MgSnAs2 (R3m, #160), Te_As (next to 3 Mg and 1 Sn), on 1 of 14 sublattice sites by DFT-PBEsol => lattice parameter a 4.330 Å, lattice constant c 20.81 Å, mean distance between the dopant and its 4 nearest neighbours 2.780 Å, ΔV_atom/V_atom 2.290 %
Fe3Ga, (110)-oriented slab, thickness: approx. 8 Å by DFT-PBE => density of electronic states g(E) within roughly 0.2 eV on either side of the Fermi level 0.924 states/eV per atom, near-EF spin polarization -39.74 %, highest spin magnetic moment among all atomic sites 2.511 μB
Sb3GaSe4Te2, sheet by r2SCAN+D3(BJ) (remark: doubtful) => IP 5.05 eV
ordered Hf0.75Ti0.25S2 (P2/m, #10) by PBE+D3(BJ) => mean atomic volume 20.8 Å³ per atom
pyrophanite (manganese metatitanate), Ti_Mn⁰, 40-atom host supercell by DFT-PBEsol => net spin magnetization integrated over the cell 3 μB, highest spin magnetic moment among all atomic sites 4.217 μB
FeCoNi (I4mm, #107) by DFT-PBEsol => lattice parameter a 2.454 Å, lattice constant c 10.62 Å
Ge6Si (C2/m, #12), (100) slab, H-terminated 16.3 Å slab by r2SCAN+rVV10 (remark: doubtful: it includes the strain energy of another functional's geometry) => surface energy referenced to the bulk and molecular H2 0.512 J m-2
InS (P-6m2) by PET-MAD-S 1.6+D3(BJ) (machine-learned potential) => formation energy -0.76 eV/atom; vs experiment: InS (Pnnm): formation enthalpy = -138.1 kJ/mol, or -0.7157 eV/atom (298.15 K)
SrCaSTe (R3m), neutral S-on-Te antisite, 28-atom cell, from the pure elements by r2SCAN+D4 (remark: doubtful: it includes the strain energy of another functional's geometry) => formation energy -0.84 eV
ZrTiNbN3 (Imm2), neutral Zr-on-Nb antisite, 30-atom cell, from the pure elements by BLYP (remark: doubtful: it includes the strain energy of another functional's geometry) => formation energy -1.23 eV
PdNb2S6 (C2/m, #12) by PBE+D3(BJ) => mean atomic volume 18.4 Å³ per atom
SrFeCO2 (P4/mmm, #123), Cr_Fe, on 1 of 6 sublattice sites by DFT-PBE => ΔE_sub -1.40 eV
indium metal, (001)-oriented slab, approximately 7 Å thick, with Al on the outermost In sites by DFT-PBE => calculated band gap 0.00 eV
In2AlAs3 (I-4m2), (100) surface, 8.5 Å film by DFT-r2SCAN => calculated band gap 1.33 eV
InGaO3 (Cm, #8), In_Ga⁰ (6-fold site), 30-atom supercell, referenced to the pure elements by DFT-PBEsol => formation energy 0.62 eV
Bi2InSbS2Te4, Mg_Bi (site 2 of 2) in a sheet, on 1 of 4 sublattice sites by r2SCAN+rVV10 (remark: doubtful) => work function φ 5.80 eV
tetragonal barium iron arsenide, (101) slab, t_film = 11.4 Å by r2SCAN+rVV10 (remark: doubtful) => work function φ 4.17 eV; vs experiment: BaFe2As2 (122-type iron arsenide, I4/mmm): work function = 1.8 eV ((001) face, photoemission spectroscopy)
ordered MnS0.5Se0.5 (R-3m, #166), V_Se⁰, 28-atom host supercell by LAK => net spin magnetization integrated over the cell 0.007 μB, highest spin magnetic moment among all atomic sites 4.279 μB
strontium titanium trioxide (P4mm, #99), V_O⁰ (4-fold site), 40-atom supercell, referenced to the pure elements by MACE-MPA-0 (machine-learned potential) => formation energy 4.69 eV
CdTiCl6 (C2), sheet, 1 layer by HSEsol => calculated min. direct gap 3.360 eV
GaAl2Sb3, (11-20)-oriented slab, ~9 Å thick ({110} of the parent cubic lattice), outermost Sb replaced by P by HSE06@PBE => calculated band gap 1.21 eV
InAl4GaAs6 (P3m1) by PET-MAD-S 1.6+D3(BJ) (machine-learned potential) => shear modulus (VRH average) 36.86 GPa, aggregate Young's modulus Y (VRH) 93.67 GPa, c11 121.8 GPa, c12 47.51 GPa, c13 32.12 GPa, c33 145.8 GPa
cubic gallium mononitride, (110) slab, t_film = 11.1 Å by HSE06@PBE => CBM depth below vacuum 3.84 eV; vs experiment: GaN (P63mc): electron affinity = 4.11 eV
α-quartz germanium(IV) oxide, (0001) slab, t_film = 19.0 Å by DFT-r2SCAN => specific surface energy 0.75 J m-2